Simulation summary

TiHfCN (P4/mmm); r2SCAN; density of states within about 0.4 eV of the Fermi level 0.275 states/eV per atom
RaSb2O6 (P-31m); HSE06; calculated band gap 4.67 eV
open-framework Si (Si24), Be$_{\mathrm{Si}}$ (site 3 of 3), 1 in every 36 substituted; GFN1-xTB (tight binding); calculated widest gap near the Fermi level 0.295 eV; calculated gap between filled and empty levels 0.000 eV [experimental value: undoped Si (Si24, Cmcm): band gap = 1.35 eV (quasi-direct)]
MgPt$_{2}$Ni(100) surface (I4/mmm), t$_{film}$ = 3.9 Å; r2SCAN (remark: doubtful); density of states within about 0.2 eV of the Fermi level 0.828 states/eV per atom; spin polarisation near the Fermi level -40.28 %
VMo4Ir5 (P4/mmm), (110) surface, 3.9 Å film; r2SCAN; density of states within about 0.2 eV of the Fermi level 0.999 states/eV per atom
Rb$_{3}$TcO$_{4}$ (I$\bar{4}$2m); r2SCAN; mean electron effective mass 1.65 electron masses
Al4CO4 (Cmc21), P substituting for Al (site 1 of 3), 12.5% P; HSE06; lattice constant a 6.005 Å; lattice constant b 7.517 Å; lattice constant c 9.310 Å; mean distance from the doped site to its 4 nearest neighbours 1.973 Å; change in volume per atom -6.535 %
Ba$_{2}$CaSeO$_{6}$(110) surface (Fm$\bar{3}$m), t$_{film}$ = 8.7 Å; PBEsol; electron affinity 3.31 eV
PrAlH$_{6}$(11$\bar{2}$0) surface (R$\bar{3}$m), t$_{film}$ = 9.4 Å; r2SCAN (remark: doubtful: it includes the strain energy of another functional's geometry); surface energy 0.48 J/m²
YNiCuSi$_{2}$ (I$\bar{4}$m2), neutral Cu$_{\mathrm{i}}$, vs. pure elements, 25 atoms/cell; HSE06 (remark: doubtful: it includes the strain energy of another functional's geometry); formation energy 2.93 eV
CdSnAsSb (I212121), neutral Sb interstitial, 32-atom cell, from the pure elements; r2SCAN+SOC (remark: doubtful: it includes the strain energy of another functional's geometry); formation energy 2.81 eV
ordered Cd$_{0.8}$Zn$_{0.2}$Se(11$\bar{2}$0) surface (R3m), t$_{film}$ = 4.2 Å; PBEsol; surface energy 0.28 J/m²
Cd8S3Se5 (P3m1), Sb substituting for Se (site 2 of 5), 1 in 15; PBEsol (remark: doubtful: the moment doesn't fit the electron count, so bands are partly filled on this k-mesh); calculated gap between filled and empty levels 0.000 eV
Cu2SiS3 (Imm2), (010) surface, 10.8 Å film; PBEsol; surface energy 0.33 J/m²
Sc2Pd2Ag (P4/mbm); r2SCAN+SOC (remark: doubtful: it includes the strain energy of another functional's geometry); formation energy -0.72 eV per atom
cubic perovskite BaRuO$_{3}$ (Pm$\bar{3}$m); PBEsol; net magnetic moment 0.31 μB per atom [experimental value: saturation moment per atom = 0.16 μB (3C cubic perovskite)]